Calculated properties

At the DFT-LDA level, zinc-blende GaSb [F-43m] shows a shear modulus (Hill average) of 32.82 GPa, a Young's modulus (Hill average) of 82.06 GPa, an elastic constant C11 of 85.31 GPa, an elastic constant C12 of 39.50 GPa, an elastic constant C44 of 41.75 GPa and a Poisson's ratio (Hill average) of 0.250. Measurements on it find a shear modulus of 34.2 GPa (isotropic average of measured elastic constants), a Young's modulus of 88 GPa (zincblende, isotropic polycrystal average), a C11 of 88.39 GPa (single crystal, 298 K), a C12 of 40.3 GPa (at 298 K, from ultrasonic wave velocities), a C44 of 43.25 GPa and a Poisson's ratio of 0.248 (isotropic average of measured elastic constants).